At the hybrid DFT (HSE06) level, Zn16SbS15 in I-43m shows a calculated band gap E<sub>g</sub> of 0.00 eV.

At the hybrid DFT (HSE06) level, Zn16SeS15 in I-43m shows a calculated band gap E<sub>g</sub> of 3.29 eV.

At the hybrid DFT (HSE06) level, tetragonal Mg<sub>26</sub>CuO<sub>27</sub> in No. 139 shows a calculated band gap E<sub>g</sub> of 3.27 eV.

According to evGW0, cubic Zn<sub>3</sub>CdSe<sub>4</sub> in No. 215 has a calculated band gap E<sub>g</sub> of 2.52 eV. In the lab, Zn3CdSe4 (alloy, F-43m) shows a band gap of 2.46 eV (film, 15 K, photoluminescence).

According to hybrid DFT (HSE06), cubic Zn<sub>16</sub>OS<sub>15</sub> in No. 217 has a calculated band gap E<sub>g</sub> of 2.98 eV.

At the r2SCAN+rVV10 level, Zn3Al in I4/mmm shows a calculated band gap E<sub>g</sub> of 0.00 eV.

At the r2SCAN+rVV10 level, Sc3AlO in Pm-3m shows a calculated band gap E<sub>g</sub> of 0.00 eV.

According to hybrid DFT (HSE06), trigonal GaSrSiH in No. 156 has a calculated band gap E<sub>g</sub> of 0.92 eV.